We ran SevenNet-l3i5 (machine-learned potential) on Cs<sub>2</sub>RuI<sub>6</sub> (space group Fm-3m, No. 225) and found that its mean atomic volume is 45.0 Å³/atom.
When Hf4CuZnGa2 (space group R-3m) is calculated with DFT (r2SCAN), the mean atomic volume is 17.5 Å³/atom.
We ran DFT (r2SCAN) on Sc3TiNiPt (space group Pmma) (2 + 2 superlattice) and found that its mean atomic volume is 18.0 Å³/atom.
When LaSmMn<sub>2</sub>Ga<sub>2</sub> (space group P4mm, No. 99) ((1,1) superlattice) is calculated with SevenNet-l3i5 (machine-learned potential), the mean atomic volume is 22.0 Å³/atom.
We ran DFT (r2SCAN) on Ti<sub>2</sub>AlInN (space group P2/m, No. 10) ((1,1) superlattice) and found that its mean atomic volume is 15.4 Å³/atom.
We ran DFT-PBEsol on NiHgGa (space group P42/mmc) and found that its mean atomic volume is 17.1 Å³/atom.
We ran DFT (r2SCAN) on ZrTaV4 (space group F-43m) (1 + 1 superlattice) and found that its mean atomic volume is 15.6 Å³/atom.
Experiment gives TiTe (P63/mmc) a volume of 20.34 Å³/atom (diffraction). When TiTe (space group P-6m2, No. 187) is calculated with PET-MAD-S 1.6 (machine-learned potential), the mean atomic volume is 21.4 Å³/atom.
We ran r²SCAN+D3(BJ) on GaBiSe (space group C2/m, No. 12) and found that its mean atomic volume is 28.7 Å³/atom.
When CuCo2Sn (space group P4/mmm) is calculated with DFT (r2SCAN) (remark: doubtful: it relaxed to a cell whose proportions differ from the given one's by over 8%), the mean atomic volume is 13.5 Å³/atom.
In the lab, InTe (Fm-3m) shows a volume of 29.22 Å³/atom (diffraction). We ran DFT-PBEsol on InTe (space group P6<sub>3</sub>/mmc, No. 194) and found that its mean atomic volume is 29.6 Å³/atom.
When LaBrClI (space group P-1) (2 + 2 superlattice) is calculated with MACE-MPA-0 (machine-learned potential), the mean atomic volume is 33.2 Å³/atom.